Calculated properties

Task: estimate the r²SCAN result for cubic Pr$_{3}$Tm in Pm$\bar{3}$m (remark: 4f levels left out).
Answer: computed band gap 0.00 eV

Task: estimate the HSE result for CaHgSi in F-43m.
Answer: computed band gap 0.36 eV

Q: What does HSE give for Ga2AlN3 in P3m1?
A: The computed band gap is 3.48 eV.
In the lab, Ga2AlN3 (alloy, P63mc) shows a band gap of 4.09 eV (film, photoluminescence peak).

Task: estimate the HSE result for orthorhombic RbTlMn$_{3}$Te$_{4}$ in Pbam.
Answer: computed band gap 2.03 eV

Q: What does r²SCAN+rVV10 give for ScTa2S6 in C2/m?
A: The computed band gap is 0.00 eV.

Task: estimate the PBE0 result for triclinic NaAlSi$_{6}$O(CN$_{2}$)$_{4}$N$_{6}$ in P1.
Answer: computed band gap 6.17 eV

Q: What does G0W0 with spin-orbit coupling give for monoclinic Pb$_{2}$GeTa$_{4}$O$_{13}$ in P2$_{1}$?
A: The computed band gap is 4.17 eV.

Q: What does DD-RSH-CAM with spin-orbit coupling give for rhombohedral CaGa$_{2}$Si$_{2}$As$_{2}$ in R$\bar{3}$m?
A: The computed band gap is 0.69 eV.

Q: What does r²SCAN give for trigonal CaSiTeO$_{6}$ in P312?
A: The computed band gap is 4.29 eV.

Q: What does r²SCAN+rVV10 give for Mo8BS16Cl3 in R32?
A: The computed band gap is 1.27 eV.

Task: estimate the TASK result for trigonal Zr$_{3}$WS$_{8}$ in P312.
Answer: computed band gap 0.69 eV

Q: What does DD-r²SCANH with spin-orbit coupling give for trigonal Cs$_{5}$TlSc$_{2}$(BO$_{3}$)$_{4}$ in P$\bar{3}$m1?
A: The computed band gap is 5.25 eV.

Task: estimate the HSE result for tetragonal AgZnAuSiTe$_{4}$ in I$\bar{4}$.
Answer: computed band gap 1.16 eV

Task: estimate the r²SCAN+rVV10 result for orthorhombic Rb$_{3}$InAs$_{2}$ in Ibam.
Answer: computed band gap 0.71 eV

Q: What does G0W0 with spin-orbit coupling give for 1T-HfSe$_{2}$?
A: The computed band gap is 1.06 eV.
In experiments on it, the band gap is 1.13 eV (1T octahedral layered).

Q: What does HSE give for weberite-type Ag$_{2}$Te$_{2}$O$_{7}$?
A: The computed band gap is 0.67 eV.

Q: What does HSE give for Zr3SnO8 in P1?
A: The computed band gap is 5.17 eV.

Task: estimate the HSE result for tetragonal B$_{2}$CS in I$\bar{4}$2d.
Answer: computed band gap 2.22 eV

Task: estimate the r²SCAN result for tetragonal DyCuZnSi$_{2}$ in I$\bar{4}$m2 (remark: 4f levels left out).
Answer: computed band gap 0.00 eV

Task: estimate the r²SCANh result for Ca2FeOsO6 in P21/c.
Answer: computed band gap 2.23 eV

Task: estimate the evGW0 result for orthorhombic Rb$_{4}$CuCdSnSb in Pmma.
Answer: computed band gap 1.09 eV

Q: What does HSE give for La2MgB2O7 in P-421m?
A: The computed band gap is 6.50 eV.

Task: estimate the HSE result for trigonal SrPa$_{2}$O$_{6}$ in P$\bar{3}$m1.
Answer: computed band gap 5.03 eV

Task: estimate the GW (G₀W₀@r²SCAN) result for orthorhombic ZnAlON in Pca2$_{1}$ (start: r²SCAN).
Answer: computed band gap 4.38 eV

Q: What does r²SCAN give for HgGe2O5 in C2/c?
A: The computed band gap is 1.58 eV.

Q: What does r²SCANh give for Ge3SiO8 in P21/c?
A: The computed band gap is 4.38 eV.

Task: estimate the HSE result for theta-Al$_{2}$O$_{3}$.
Answer: computed band gap 6.57 eV
In the lab, it shows a band gap of 7.4 eV (θ).

Task: estimate the r²SCAN result for monoclinic NaPO$_{3}$ in P2$_{1}$/c.
Answer: computed band gap 6.16 eV

Q: What does optB86b-vdW give for rhombohedral Sb$_{2}$Te$_{5}$ in R$\bar{3}$m?
A: The computed band gap is 0.00 eV.

Q: What does HSE give for Ca4Gd4Ti4Ta3NbO28 in P2/m?
A: The computed band gap is 4.51 eV.

Task: estimate the HSE result for CaZnPt2O6 in Cmmm.
Answer: computed band gap 1.64 eV

Q: What does DD-r²SCANH with spin-orbit coupling give for orthorhombic InGa$_{2}$P$_{3}$ in Cmc2$_{1}$?
A: The computed band gap is 2.18 eV.